DFT results

O6Sr2TiV (space group P4/mmm, tetragonal) by PET-OMat-S (machine-learned potential) → cell volume per atom 12.1 Å³ per atom
tetragonal zirconium trialuminide by PET-MAD-S 1.6 (machine-learned potential) → cell volume per atom 17.3 Å³ per atom [expt.: volume = 17.26 Å³/atom (diffraction)]
Ba2O6SnZr (space group Fm-3m, cubic) by WC → cell volume per atom 14.5 Å³ per atom
MgNi2P (space group Pnma) by PBEsol → cell volume per atom 12.4 Å³ per atom
Al (aluminium) by LDA → cell volume per atom 15.8 Å³ per atom [expt.: volume = 16.41 Å³/atom (diffraction)]
inverse perovskite Ca3OPb by MACE-MPA-0 (machine-learned potential) → cell volume per atom 23.6 Å³ per atom [expt.: volume = 22.77 Å³/atom (diffraction)]
AlInN3Sc (space group Cm, monoclinic) by PET-MAD-S 1.6+D3(BJ) (machine-learned potential) → cell volume per atom 10.7 Å³ per atom
ZnCd2Hg3Te6 (space group P1) by r²SCAN → cell volume per atom 34.2 Å³ per atom
In2O3 (diindium trioxide) (space group Pbcn, orthorhombic) by MACE-MPA-0+D3(BJ) (machine-learned potential) → cell volume per atom 12.6 Å³ per atom [expt.: In2O3 (R-3c): volume = 12.61 Å³/atom (diffraction)]
SnGe (space group F-43m) by SevenNet-l3i5 (machine-learned potential) → cell volume per atom 28.9 Å³ per atom
MoW2 (space group Fmmm, orthorhombic) by EAM (force field) → cell volume per atom 15.8 Å³ per atom
In3AlNP3 (space group Amm2) by PBE → cell volume per atom 22.2 Å³ per atom
Sr3CrN3 (space group P63/m) by MACE-MPA-0 (machine-learned potential) → cell volume per atom 19.9 Å³ per atom
zircon-type hafnium(IV) silicate by SevenNet-l3i5 (machine-learned potential) → cell volume per atom 11.0 Å³ per atom [expt.: volume = 10.73 Å³/atom (diffraction)]
AlIn3N6Sc2 (space group P2/m, monoclinic) by PET-OMat-S (machine-learned potential) → cell volume per atom 11.8 Å³ per atom
ordered In0.5Al0.5N (space group R-3m, rhombohedral) by PBE → cell volume per atom 10.7 Å³ per atom
ordered Ga0.5Al0.5Sb (space group R3m, rhombohedral) by PBEsol → cell volume per atom 29.0 Å³ per atom
ω-Zr (space group P6/mmm) by PET-OMAD-S (machine-learned potential) → cell volume per atom 22.3 Å³ per atom [expt.: Zr (Im-3m): volume = 23.72 Å³/atom (diffraction)]
4H-SiC (space group P63mc) by MACE-MPA-0 (machine-learned potential) → cell volume per atom 10.6 Å³ per atom [expt.: SiC (R3m): volume = 10.34 Å³/atom (diffraction)]
ordered Ba0.5Sr0.5HfO3 (space group I-42m, tetragonal) by PBE → cell volume per atom 14.3 Å³ per atom
Al2InN6Sc3 (space group Cm, monoclinic) by PET-MAD-S 1.6 (machine-learned potential) → cell volume per atom 10.6 Å³ per atom
K3NaTe2O6 (space group P-3) by r²SCAN → cell volume per atom 18.3 Å³ per atom
β-gallium sesquioxide by LDA → cell volume per atom 10.3 Å³ per atom [expt.: volume = 10.44 Å³/atom (273 K, diffraction)]
CsRb2Ga9 (space group I-4m2) by PET-OMat-S (machine-learned potential) → cell volume per atom 26.4 Å³ per atom
AlAsIn2Sb2 (space group P3m1, trigonal) by PBEsol → cell volume per atom 30.4 Å³ per atom
ordered Sn0.125Ge0.125Si0.75O2 (space group C2/m, monoclinic) by SevenNet-0+D3(BJ) (machine-learned potential) → cell volume per atom 8.6 Å³ per atom
NbW (space group Pm, monoclinic) by LDA → cell volume per atom 16.2 Å³ per atom
LiSbSe2 (space group P21/m) by PET-OMat-S+D3(BJ) (machine-learned potential) (remark: doubtful) → cell volume per atom 22.7 Å³ per atom
BiSbSeTe2 (space group R3m) by PET-OMat-S+D3(BJ) (machine-learned potential) → cell volume per atom 31.1 Å³ per atom
BaPbLaPO6 (space group F-43m) by revPBE → cell volume per atom 14.3 Å³ per atom
KCl (muriate of potash) (space group Pm-3m, cubic) by r²SCAN → cell volume per atom 26.7 Å³ per atom [expt.: KCl (Fm-3m): volume = 30.94 Å³/atom (diffraction)]
Na2PdAs2 (space group Cmcm) by PET-MAD-S 1.6+D3(BJ) (machine-learned potential) → cell volume per atom 21.5 Å³ per atom